Within PBE0@PBE, cubic perovskite SrSnO3 is found to have a computed bandgap energy of 3.9 eV. Experiment gives SrSnO3 (Pnma) a band gap of 3.93 eV.

Hf2CN (space group R-3m) ((11-20) biaxial strain, ε_∥ = +3%, ε_⊥ = 0) was studied in PBE, where its computed bandgap energy equals 0.0 eV.

Within HSE06@PBE, ordered NaCl0.6Br0.4 (space group Immm) is found to have a computed bandgap energy of 5.5 eV.

Within optB88-vdW, a sheet of LiC12 is found to have a computed bandgap energy of 0.0 eV.

Mg3CdZn2O6 (space group P3m1) (under uniaxial strain of -1% in the [11-20] direction) was studied in PBE+D3(BJ), where its computed bandgap energy equals 0.6 eV.

NbSSe (space group R3m) (on the lattice of MoSSe) was studied in optB88-vdW, where its computed bandgap energy equals 0.0 eV.

cubic diamond (C) was studied in PBE0, where its computed bandgap energy equals 6.5 eV. Experimentally, C (Fd-3m) has a band gap of 5.47 eV (diamond).

Within PBEsol, PbRu2SnO6 (space group R3) is found to have a computed bandgap energy of 0.0 eV.